tetragonal Sc4CS3 in I4/mmm by r2SCAN meta-GGA -> resistivity from phonons at 300 K (in the basal plane) 31.46 μΩ cm, resistivity from phonons at 300 K (along c) 46.82 μΩ cm, electron-phonon coupling constant λ 0.526, electrons' mean free path at 300 K 4.841 nm
orthorhombic Mn2C in Pnnm by AM05 -> net moment 1.51 μB per atom
orthorhombic Ta3Mn3Ir3AlTl2 in Imm2 by SevenNet-0 (machine-learned potential) -> energy of formation -0.16 eV per atom
trigonal Sc2Ti3N4 in P-3m1 by PET-OMAD-S (machine-learned potential) (remark: doubtful: the cell is unstable against strain in DFT) -> bulk modulus 196 GPa
FeMn3Al2 in P4/mmm by r2SCAN meta-GGA -> volume 13.4 Å³ per atom
Tl2ZnF4 in I4/mmm by EV93 -> mean electron mass 0.49 electron masses
monoclinic CsRbPbZn2S4 in Cm by r2SCAN meta-GGA -> energy of formation -1.07 eV per atom
orthorhombic GeSi9C2 in Pmm2 by DFT-LDA -> density of states within about 0.4 eV of the Fermi level 0.069 states/eV per atom
rhombohedral PbTiO3 (PTO) in R3m by rMS-RPBEl -> volume 12.8 Å³ per atom [experiment: PbTiO3 (P4mm): volume = 12.62 Å³/atom (298 K, diffraction)]
tetragonal ScPtZn in I4mm by DFT (PBEsol) -> elastic constant C13 102.3 GPa, elastic constant C33 223.5 GPa, elastic constant C44 52.87 GPa, Drude plasma energy (mean over directions) 3.934 eV, Drude plasma energy (in the basal plane) 4.365 eV, Drude plasma energy (along c) 2.884 eV
trigonal SnSi6C in P3m1 by DFT (PBEsol) -> density of states within about 0.2 eV of the Fermi level 0.187 states/eV per atom
NiCuSb2 in P-3m1 by HSE06 hybrid DFT (remark: without LO-TO splitting) -> top optical phonon 223 cm⁻¹
TiRhCu2 in P4/mmm by DFT (PBEsol) -> lowest optical phonon at the zone centre (negative if imaginary) 163.6 cm⁻¹, resistivity from phonons at 300 K (in the basal plane) 30.86 μΩ cm, resistivity from phonons at 300 K (along c) 66.51 μΩ cm, electron-phonon coupling constant λ 0.397, electrons' mean free path at 300 K 3.096 nm
orthorhombic Sc2ZrPd2Pt in Immm by HSE06 hybrid DFT -> density of states within about 0.4 eV of the Fermi level 0.393 states/eV per atom, highest zone-centre vibration of the computed cell 232.2 cm⁻¹
Hg3Mg4Se7 in R3 by r2SCAN meta-GGA -> volume 27.6 Å³ per atom
tetragonal PbTe3 in P4/mmm by DFT-LDA (remark: without LO-TO splitting) -> top optical phonon 140 cm⁻¹